When the zirconium hafnium oxide Zr$_4$HfO$_{10}$ [R-3m] (+1% (0001) biaxial strain) is calculated with GGA-PBEsol, the lattice constant a is 3.614 Å, the lattice constant c is 43.30 Å, the density is 7.156 g/cm³, the mean distance to the nearest neighbour is 2.175 Å, the shortest distance from Hf to its first shell of neighbours is 2.162 Å and the longest distance from Hf to its first shell of neighbours is 2.201 Å. We ran r²SCAN on the cesium rubidium bismuth fluoride Cs$_2$RbBiF$_6$ [Fm-3m] and found that its lattice constant a is 9.810 Å, its density is 4.745 g/cm³ and its mean distance to the nearest neighbour is 2.539 Å. In the lab, Cs2RbBiF6 (Fm-3m) shows a = 9.72 Å (diffraction). When AuCoSn2 [P3m1] is calculated with r²SCAN, the lattice constant a is 4.107 Å, the lattice constant c is 15.97 Å, the density is 10.53 g/cm³, the mean distance to the nearest neighbour is 2.597 Å, the shortest distance from Co to its first shell of neighbours is 2.388 Å and the longest distance from Co to its first shell of neighbours is 2.677 Å. We ran PBE+D3(BJ) on HfSSe [P3m1] (-1.2% (0001) biaxial strain) and found that its lattice constant a is 3.616 Å, its lattice constant c is 5.939 Å, its density is 7.148 g/cm³, its mean distance to the nearest neighbour is 2.574 Å, its shortest distance from S to its first shell of neighbours is 2.531 Å and its longest distance from S to its first shell of neighbours is 2.531 Å. We ran PBE+U on LiCuNiF4 [Imma] and found that its lattice constant a is 5.720 Å, its lattice constant b is 6.197 Å and its lattice constant c is 9.256 Å. We ran GGA-PBE on WReO6 [P4/mmm] and found that its lattice constant a is 3.813 Å, its lattice constant c is 7.631 Å, its density is 6.974 g/cm³, its mean distance to the nearest neighbour is 1.899 Å, its shortest distance from W to its first shell of neighbours is 1.907 Å and its longest distance from W to its first shell of neighbours is 1.928 Å. When Cs2LiSbI6 [Fm-3m, No. 225] (under 6 GPa pressure) is calculated with GGA-PBEsol, the lattice constant a is 10.99 Å, the density is 5.784 g/cm³, the mean distance to the nearest neighbour is 2.912 Å, the shortest distance from Cs to its first shell of neighbours is 3.887 Å, the longest distance from Cs to its first shell of neighbours is 3.887 Å and the change in volume is -19.02 %. When the magnesium zinc oxide MgZnO$_2$ [P3m1] is calculated with GGA-PBE, the lattice constant a is 3.298 Å, the lattice constant c is 5.203 Å, the density is 4.122 g/cm³, the mean distance to the nearest neighbour is 1.995 Å, the shortest distance from Zn to its first shell of neighbours is 2.005 Å and the longest distance from Zn to its first shell of neighbours is 2.006 Å. When the titanium carbide Ti$_4$C$_3$ [R3m] (-2% [0001] uniaxial strain) is calculated with GGA-PBEsol, the lattice constant a is 3.073 Å, the lattice constant c is 28.64 Å, the density is 4.839 g/cm³, the mean distance to the nearest neighbour is 2.081 Å, the shortest distance from C to its first shell of neighbours is 2.048 Å and the longest distance from C to its first shell of neighbours is 2.212 Å. We ran PBE+D3(BJ) on Ta$_2$SiS$_2$ [R-3m] (-0.5% (0001) biaxial strain) and found that its lattice constant a is 3.486 Å, its lattice constant c is 25.77 Å, its density is 8.342 g/cm³, its mean distance to the nearest neighbour is 2.496 Å, its shortest distance from Ta to its first shell of neighbours is 2.490 Å and its longest distance from Ta to its first shell of neighbours is 2.507 Å. When the titanium platinum silicide Ti$_3$PtSi$_4$ [Pm] is calculated with GGA-PBEsol, the lattice constant a is 4.924 Å, the lattice constant b is 3.715 Å, the lattice constant c is 6.332 Å, the density is 6.468 g/cm³, the mean distance to the nearest neighbour is 2.463 Å and the β of the conventional cell is 91.64 °. We ran PBE+U on the chromium iron fluoride Cr$_2$FeF$_9$ [Cmcm] and found that its lattice constant a is 7.436 Å, its lattice constant b is 12.83 Å and its lattice constant c is 7.569 Å. We ran GGA-PBE on the ruthenium niobium oxide RuNbO$_4$ [Cmmm] (-2.4% (001) biaxial strain) and found that its lattice constant a is 6.537 Å, its lattice constant b is 6.573 Å, its lattice constant c is 3.144 Å, its density is 6.342 g/cm³, its mean distance to the nearest neighbour is 2.009 Å and its shortest distance from Ru to its first shell of neighbours is 2.016 Å. We ran r²SCAN on A15 Nb$_3$Pt [Pm-3n] (+3% (111) biaxial strain) and found that its lattice constant a is 5.220 Å, its density is 11.09 g/cm³, its mean distance to the nearest neighbour is 2.677 Å, its shortest distance from Pt to its first shell of neighbours is 2.879 Å, its longest distance from Pt to its first shell of neighbours is 2.957 Å and its strain normal to the (111) plane is -3.122 %. As measured, unstrained Nb3Pt (Pm-3n) has a = 5.153 Å and a density of 11.5 g/cm³. When the copper cobalt bismuth oxide CuCo$_2$BiO$_4$ [C2/m] (pressurized to 15 GPa) is calculated with GGA-PBEsol, the lattice constant a is 12.46 Å, the lattice constant b is 2.866 Å, the lattice constant c is 4.700 Å, the density is 9.073 g/cm³, the mean distance to the nearest neighbour is 1.925 Å and the shortest distance from Cu to its first shell of neighbours is 2.072 Å. We ran GGA-PBEsol on TiSn$_2$Si$_3$O$_{12}$ [P2] and found that its lattice constant a is 5.740 Å, its lattice constant b is 5.108 Å, its lattice constant c is 9.274 Å, its density is 3.430 g/cm³, its mean distance to the nearest neighbour is 1.691 Å and its β of the conventional cell is 91.44 °. When W$_4$Se$_5$Te$_3$ [Cm] (+1.6% (100) biaxial strain) is calculated with PBE+D3(BJ), the lattice constant a is 26.95 Å, the lattice constant b is 3.415 Å, the lattice constant c is 5.894 Å, the density is 9.454 g/cm³, the mean distance to the nearest neighbour is 2.591 Å and the shortest distance from W to its first shell of neighbours is 2.543 Å. We ran r²SCAN on the tantalum tungsten molybdenum carbide TaW$_2$Mo$_2$C$_5$ [P3m1] (P3m1 chemical order, 20% hetero-pairs) and found that its lattice constant a is 2.934 Å, its lattice constant c is 14.20 Å, its density is 12.56 g/cm³ and its mean distance to the nearest neighbour is 2.194 Å. When the Cu-Co-Ni compound Cu$_2$Co$_3$Ni$_3$ [R-3m] (pressurized to 20 GPa) is calculated with GGA-PBE, the lattice constant a is 3.879 Å, the lattice constant c is 18.93 Å, the density is 9.694 g/cm³, the mean distance to the nearest neighbour is 2.362 Å, the shortest distance from Ni to its first shell of neighbours is 2.355 Å and the longest distance from Ni to its first shell of neighbours is 2.378 Å. When Ti$_3$C$_2$ MXene [P6$_3$/mmc] (pressurized to 8 GPa) is calculated with GGA-PBEsol, the lattice constant a is 2.998 Å, the lattice constant c is 14.69 Å, the density is 4.870 g/cm³, the mean distance to the nearest neighbour is 2.055 Å, the shortest distance from C to its first shell of neighbours is 2.032 Å and the longest distance from C to its first shell of neighbours is 2.147 Å. We ran PBE+D3(BJ) on 2H-SnS2 [P-3m1] and found that its lattice constant a is 3.670 Å, its lattice constant c is 5.777 Å, its density is 4.505 g/cm³, its mean distance to the nearest neighbour is 2.584 Å, its shortest distance from Sn to its first shell of neighbours is 2.584 Å and its longest distance from Sn to its first shell of neighbours is 2.584 Å. In experiments on it, a = 3.639, c = 5.884 Å (CdI2 type) and the density is 4.5 g/cm³ (hexagonal). When sulvanite copper niobium sulfide [P-43m] is calculated with GGA-PBEsol, the lattice constant a is 5.435 Å, the density is 4.260 g/cm³, the mean distance to the nearest neighbour is 2.318 Å, the shortest distance from S to its first shell of neighbours is 2.305 Å and the longest distance from S to its first shell of neighbours is 2.338 Å. Measurements on it find a = 5.5 Å (294 K, diffraction). We ran GGA-PBE on the manganese aluminum oxide Mn$_2$AlO$_4$ [Imma] (+1% (001) biaxial strain) and found that its lattice constant a is 6.132 Å, its lattice constant b is 6.132 Å, its lattice constant c is 7.988 Å, its density is 4.442 g/cm³, its mean distance to the nearest neighbour is 1.868 Å and its shortest distance from Mn to its first shell of neighbours is 1.989 Å. When the lithium iron fluoride Li$_3$Fe$_2$F$_7$ [C2/c] is calculated with PBE+U, the lattice constant a is 10.68 Å, the lattice constant b is 5.158 Å, the lattice constant c is 10.12 Å and the β of the conventional cell is 101.0 °.